First-principles data

formula & space group & method & magnetization M [μB per atom] & measured \\
\hline
L21 TiCo$_2$Al & - & DFT-LDA & 0.18 & saturation moment per atom 0.1875 μB (5 K, SQUID magnetometry) \\
orthorhombic WRuCoPt & Pmmm & PBEsol+SOC & 0.12 & - \\